C5H9EuN2O8 (C2221): theory against experiment

### Volume
| source | value | notes |
|---|---|---|
| lab | 10.75 Å³/atom | 296 K, diffraction |
| r²SCAN+rVV10 | 10.62 Å³/atom | calculated |